PET-OMat-S (machine-learned potential) gives ScCa$_2$S$_3$ (P$\bar{3}$m1) a B$_0$ of 69 GPa. PBEsol gives In$_2$Sc$_2$YN$_5$ (R$\bar{3}$m) (-2.25% biaxial strain in (0001), no Poisson relaxation) a strain-induced change in total energy of 20.22 meV atom⁻¹ and an average of the two in-plane principal stresses (tension taken as positive) of -11.95 GPa. SevenNet-l3i5 (machine-learned potential) gives Y$_3$La (P$\bar{6}$m2) a C$_{44}$ of 11.36 GPa, a Poisson's ratio (Hill) of 0.352, an isotropic aggregate V$_P$ of 3.239 km s⁻¹, a polycrystalline shear wave velocity of 1.549 km s⁻¹ and a θ$_D$^el of 160.4 K. PBEsol predicts that BiCuSeO (P4/nmm) has a lowest optical phonon frequency at Γ (imaginary shown as negative) of 52.45 1/cm, an average lattice thermal conductivity at 300 K of 1.662 W m-1 K-1, a lattice thermal conductivity perpendicular to the c axis at 300 K of 2.082 W m-1 K-1, a lattice thermal conductivity κ$_L$ along c at 300 K of 0.823 W m-1 K-1 and an average κ$_L$ at 300 K (isotopically pure) of 1.664 W m-1 K-1. In experiments on it, the thermal conductivity is 0.52 W/(m K) (298 K, lattice part, undoped), the thermal conductivity is 0.9 W/(m K) (298 K, undoped, total) and the thermal conductivity is 0.99 W/(m K). r2SCAN+SOC predicts that Ga$_7$Hf (Fm$\bar{3}$m) has a V/N of 17.4 Å³ per atom. HSE06 gives LiIO3 (P63) (+1.6% biaxial strain in the (0001) plane) a computed E$_{gap}$ of 5.17 eV. In the lab, unstrained LiIO3 (P63) shows a band gap of 4.0 eV (room-temperature experimental gap). RS-DDH predicts that AlIn$_2$P$_2$As (I$\bar{4}$m2) has a computed lowest direct bandgap of 1.446 eV. PBEsol gives Pd$_2$InMg$_4$Sr (Immm) (remark: doubtful: the cell and its end members may not have kept one structure) a formation energy referenced to the Immm phases of SrMg$_5$Pd$_2$ and SrIn$_5$Pd$_2$ of -15.11 meV atom⁻¹. r2SCAN predicts that MgSiAs$_2$ (Cm) has a computed E$_{gap}$ of 0.37 eV. As measured, MgSiAs2 (I-42d) has an optical gap of 1.83 eV (at an unstated temperature). PBEsol predicts that Pd$_2$KH (Fd$\bar{3}$m) (remark: doubtful) has an average high-frequency dielectric constant of 15.60 and an isotropically averaged refractive index n(λ → ∞) of 3.950. HSE06 predicts that Bi$_2$CeLi$_3$ (P$\bar{3}$m1) (ε$_{biax}$ = +1.5% in the (10$\bar{1}$0) plane) has a computed E$_{gap}$ of 0.33 eV. r2SCAN gives Hf$_2$N$_2$S (P$\bar{3}$m1) (+2.25% uniaxial strain parallel to [0001]) a cell length a of 3.552 angstrom, a unit-cell parameter c of 6.544 angstrom, a crystallographic density D$_x$ of 9.683 g cm⁻³, an average nearest-neighbor distance ⟨d$_{NN}$⟩ of 2.247 angstrom, a minimum first-shell coordination distance d$_{min}$ of S of 2.828 angstrom and a longest S bond length in the first coordination shell of 3.159 angstrom.